DFT results

r2SCAN run on PbFCl-type bismuth oxybromide finished: atomic volume = 22 Å3/atom [expt.: volume = 20.64 Å³/atom (diffraction)]
r2SCAN run on RuSnZr (P6̄2m) finished: atomic volume = 19 Å3/atom
r2SCAN run on galena (lead sulfide) finished: atomic volume = 27 Å3/atom [expt.: volume = 25.86 Å³/atom (120 K, diffraction)]
r²SCAN+rVV10 run on Br₄PoZn₃ (Cm) finished: atomic volume = 30 Å3/atom
r2SCAN run on BaGa3Ge (I4mm) finished: atomic volume = 23 Å3/atom
PBEsol run on NaSc₄Se₅ (R3m) finished: atomic volume = 21 Å3/atom
r²SCAN+rVV10 run on NaCdIn2 (Cmcm) finished: atomic volume = 25 Å3/atom
r²SCAN+rVV10 run on CaNaS₃SeTa (Pnma) finished: atomic volume = 27 Å3/atom